| Crystal | Symmetry | Case | Theory | Remark | Calculated min. direct gap [eV] | measured |
|---|---|---|---|---|---|---|
| rocksalt yttrium mononitride | - | (001) surface, thickness t = 7.4 Å | PBEsol | - | 0.275 | bulk YN (Fm-3m): smallest direct gap = 1.45 eV (powder, optical absorption edge) |
| ZnS (zinc sulphide) | - | (10-10)-oriented film, film thickness ~10 Å | GLLB-SC | - | 3.891 | - |
| Ge1 Mg2 Se3 | P-3m1 | - | PBE | - | 1.218 | - |
| hexagonal InGaO3 | P63/mmc | (10-10) surface, 11.5 Å film | PBEsol | - | 1.199 | bulk InGaO3 (β-Ga2O3 type, C2/m): band gap = 3.3 eV (approximate) |
| Al1 As3 Ga1 In1 | - | (010)-oriented film, t_film ≈ 10 Å, surface ∥ parent {100}_tet | r2SCAN | - | 1.313 | - |
| diamond (carbon) | - | (110) surface, H-passivated thin film, t = 7.5 Å | HSE06@PBE | - | 2.942 | bulk C (diamond, Fd-3m): smallest direct gap = 7.12 eV (natural diamond, onset of direct absorption, optical absorption) |
| zinc-blende CdSe | F-43m | (110) surface, 8.6 Å film | HSE06@PBE | - | 2.150 | bulk CdSe (sphalerite, F-43m): band gap = 1.7 eV (300 K, direct) |
| Cd2 F6 Sn1 | I4/mmm | (100) surface, thickness t = 5.9 Å | optB88-vdW | - | 2.292 | - |
| Se8 Sn3 Zr1 | P-3m1 | free-standing 2D crystal, 1-layer-thick film | HSE06 | - | 0.876 | - |
| Ga1 In2 P3 | I-4m2 | (100) surface, thickness t = 8.2 Å | HSE06@PBE | - | 1.903 | - |
| Cd1 Mg2 O4 Zn1 | P3m1 | (11-20) surface, thickness t = 5.1 Å | SCAN | - | 1.972 | - |
| Al1 As2 B3 P2 | Cm | (010) surface, thickness t = 8.5 Å | PBE | - | 0.468 | - |
| HfTiO4 (hafnium titanate) | P2/c | (010) surface, thickness t = 11.2 Å | HSE06 | - | 4.940 | - |
| Br4 In1 Rb1 | P21/c | (010) surface, thickness t = 7.2 Å | HSE06@PBE | - | 3.811 | - |
| SiGe | Pmma | (100) surface, 9.9 Å film, hydrogen-capped | HSE06@PBE | - | 1.735 | - |
| Al1 B2 P3 | Cmc21 | (110) surface, thickness t = 10.3 Å | LDA | - | 1.584 | - |
| Rb2CO3 (rubidium carbonate) | P63/mcm | - | revPBE | - | 4.170 | - |
| Mg1 O2 Zn1 | R-3m | - | HSE06@PBE | - | 4.538 | Mg1 O2 Zn1 (alloy, P63mc): band gap = 4.5 eV (film) |
| InP (indium(III) phosphide) | - | (110)-oriented film, ≈8 Å thick, P → Bi substitution at the outermost P sites | HSE06 | doubtful: the step to a band edge, which was taken from another method's bands, may not hold here | 0.685 | - |
| Cd1 S2 Se2 Zn3 | P3m1 | (11-20) surface, thickness t = 8.0 Å | revPBE | - | 2.027 | - |
| ferroelectric sodium nitrite | - | - | PBEsol | - | 2.531 | optical gap = 3.14 eV (293.15 K, optical absorption edge) |
| Bi1 Sb1 Se3 | R3m | free-standing 2D crystal, 2L | PBE+D3(BJ) | - | 0.418 | - |
| InGaN2 | Cm | (010) surface, 10.1 Å film | HSE06@PBE | - | 1.833 | In0.5Ga0.5N (alloy, wurtzite, P63mc): band gap = 1.75 eV (film, 295 K, optical absorption) |
| CsO (cesium peroxide) | Immm | - | HSE06@PBE | - | 3.433 | - |
| In2Ga3As5 | Cm | (010) surface, 8.2 Å film | HSE06 | - | 1.776 | Ga0.6In0.4As (alloy, F-43m): band gap = 0.9 eV (polycrystal, direct, n-type, extrapolated to 0 K, optical absorption) |
| vacancy-ordered double perovskite cesium tin(IV) chloride | - | - | HSE06@PBE | - | 4.028 | band gap = 3.9 eV (vacancy-ordered double perovskite) |
| Ge1 P2 Si1 | Cm | free-standing 2D crystal, 1-layer-thick film | PBE+D3(BJ) | - | 1.763 | - |
| I1 Sc1 Se2 Sn1 | I-4m2 | (100) surface, thickness t = 9.0 Å | PW91 | - | 1.393 | - |
| As3 Ga2 In1 | I-4m2 | - | r2SCAN | - | 0.483 | - |
| S1 Se1 Sn1 | Cm | - | HSE06@PBE | - | 1.537 | - |
| Al4 As1 Ga1 P4 | Cm | - | HSE06@PBE | - | 2.465 | - |
| Ag1 Li1 Te1 | F-43m | (110) surface, thickness t = 4.6 Å | PBE | - | 1.442 | - |